Calculated properties

Within PBEsol, Mg<sub>3</sub>LaZr<sub>2</sub> [P4/mmm] is found to have a formation enthalpy of 0.06 eV per atom.
Within r2SCAN, Mg3Ag2P2S [P4/mmm] is found to have a formation enthalpy of -0.56 eV per atom.
Within PET-OMat-S (machine-learned potential), TlAgMnSnI<sub>6</sub> [R3] is found to have a formation enthalpy of -0.54 eV per atom.
Within rVV10, ZrCr<sub>2</sub>Se<sub>8</sub> [P-3m1] is found to have a formation enthalpy of -0.22 eV per atom.
La<sub>6</sub>Co<sub>2</sub>Pd [P-31m] was studied in r2SCAN, where its formation enthalpy equals -0.14 eV per atom.
YMnFeSi<sub>2</sub> [F222] (F222 site ordering) was studied in optPBE-vdW (remark: doubtful: it includes the strain energy of another functional's geometry), where its formation enthalpy equals -0.60 eV per atom.
Within PET-OMAD-S (machine-learned potential), kotulskite (PdTe) [P6<sub>3</sub>/mmc] is found to have a formation enthalpy of -0.35 eV per atom. When it is measured, the formation enthalpy is -39 kJ/mol (298 K).
PtCu6Ge [P-6m2] was studied in vdW-DF3-opt1 (remark: doubtful: it includes the strain energy of another functional's geometry), where its formation enthalpy equals -0.07 eV per atom.
Pd3In7 [Im-3m] was studied in AM05 (remark: doubtful: it includes the strain energy of another functional's geometry), where its formation enthalpy equals -0.37 eV per atom. In the lab, it shows a formation enthalpy of -430 kJ/mol (300 K, high-temperature direct drop calorimetry).
ordered NbMoSe<sub>0.5</sub>Te<sub>3.5</sub> [P3m1] was studied in HSE06 (remark: doubtful: it includes the strain energy of another functional's geometry), where its formation enthalpy equals -0.45 eV per atom.
Within r2SCAN, scheelite-type ScVO<sub>4</sub> [I4<sub>1</sub>/a] is found to have a formation enthalpy of -3.15 eV per atom.
Within r2SCAN, Cs2NiBrCl5 [I4mm] is found to have a formation enthalpy of -1.40 eV per atom.